Within SevenNet-l3i5 (machine-learned potential), NbRu₃O₈ (C2/m, monoclinic) (biaxially strained by +2% in the (001) plane, cell otherwise fixed) is found to have an energy relative to the unstrained cell of 14.90 meV/atom and a mean in-plane stress, positive in tension of 10.28 GPa. Within r²SCAN, TiAl2 (I41/amd) is found to have a volume of 15.7 Å³/atom. When TiAl2 (Cmmm) is measured, the volume is 16.09 Å³/atom (diffraction). Within GGA-PBEsol, NaCu₄S₄ (P3̄m1, trigonal) is found to have a volume of 16.4 Å³/atom. RhPd₄Zn₅ (P4/mmm, tetragonal) ([001] axis strained uniaxially by +2%) was studied in r²SCAN, where its lattice constant a equals 3.031 Å, its lattice constant c equals 15.14 Å, its density equals 10.21 g/cm³, its mean distance to the nearest neighbour equals 2.610 Å, its shortest distance from Rh to its first shell of neighbours equals 2.585 Å and its longest distance from Rh to its first shell of neighbours equals 2.585 Å. Mn₄Fe₈CoNi (C2, monoclinic) was studied in MACE-MPA-0 (machine-learned potential), where its volume equals 11.1 Å³/atom. Within HSE06, ordered Cs₀.₂₅Rb₀.₇₅GdO₂ (R3̄m, rhombohedral) is found to have an elastic constant C33 of 140.1 GPa, an elastic constant C44 of 26.96 GPa, a largest spin moment on one atom of 6.945 μB, a Poisson's ratio (Hill average) of 0.265, a longitudinal speed of sound in a polycrystal of 4.641 km/s and a transverse speed of sound in a polycrystal of 2.623 km/s. Within MACE-MPA-0 (machine-learned potential), La₄TiAsTe₂ (P2/m, monoclinic) (remark: without LO-TO splitting) is found to have a top optical phonon of 147 cm-1. Within GGA-PBEsol, CrInO4 (P-3m1) (on the lattice of MoInO4) (remark: doubtful) is found to have a hole mass (harmonic mean over directions) of 4.421 m_e.